First-principles data

Calculations on Mn4Os (space group #87) with DFT-r2SCAN yield a largest atomic moment of 3.55 μB, a magnetisation of 0.00 T, a size of the spin polarisation at Fermi level of 0.0 % and a lead of parallel spins over the best other order of -318 meV per magnetic atom.
With r2SCAN+rVV10, we obtain for YMn2PO (space group Cmcm) a net magnetic moment of 0.14 μB/atom.
Calculations on eta-MgZn2 (compare: elements) with RPBE yield a volume in RPBE of 17.37 Å³ per atom and a formation energy in RPBE of -0.132 eV per atom. Experiment gives it a volume of 16.23 Å³/atom (diffraction) and a formation enthalpy of -32.7 kJ/mol (298 K, tin solution calorimetry).
Calculations on MgV2O4 (space group #74) (transition: Néel) with r2SCAN+U fit to orders yield a Curie-Weiss temperature by the fit to orders of 45 K. Measurements on MgV2O4 (spinel, Fd-3m) find a Curie-Weiss temperature of -750 K.
Calculations on K2NiF5 (space group Immm) with r2SCAN+U yield a largest atomic moment of 0.90 μB, a magnetisation of 0.00 T and a lead of parallel spins over the best other order of -70 meV per magnetic atom.
With DFT-PBE, we obtain for CsSbCl6 (space group #15) a density of 2.81 g/cm³, an energy above competing phases of -64 meV/atom and a cohesive energy of 2.63 eV/atom.
Calculations on Sr2NiTeO6 (space group I4/m) (transition: Néel) with r2SCAN linear response, mean field yield a mean-field Néel temperature by linear response of 96 K.
Calculations on Chevrel-phase Mo3Se4 with DFT-r2SCAN yield a net magnetic moment of 0.00 μB/atom.
With DFT-r2SCAN, we obtain for Ba3GeO (space group #62) a formation energy of -1.52 eV/atom.
Calculations on FeP2S2 (space group P21/c) with DFT-HSE06 yield a calculated least direct gap of 2.07 eV.
Calculations on TlCuF3 (space group #140) with a test of r2SCAN's magnetic order (no splitting calculated) yield a mean altermagnetic splitting in HSE06 of 0.000 eV.
Calculations on Na2AgI4 (space group #8) with DFT-r2SCAN yield a calculated band gap of 2.02 eV.
With DFT-r2SCAN, we obtain for CeRhPt2 (space group #164) a formation energy of -0.91 eV/atom.
Calculations on LiBa2AuBi2 (space group #187) with DFT-HSE06 yield a volume of 33.1 Å³/atom.
With DFT-r2SCAN, we obtain for EuPdSi (space group #109) a density of 7.30 g/cm³, an energy above competing phases of 36 meV/atom, a cohesive energy of 4.47 eV/atom and a states at Fermi level of 0.83 per eV per atom.
With r2SCAN with independent particles and HSE06's gap, at long wavelengths, we obtain for KCuHfS3 (space group Cmcm) (gap: HSE06, wavelength: 589, thickness: 500) a long-wave refractive index by independent particles of 2.54 and a long-wave birefringence by independent particles of 0.359.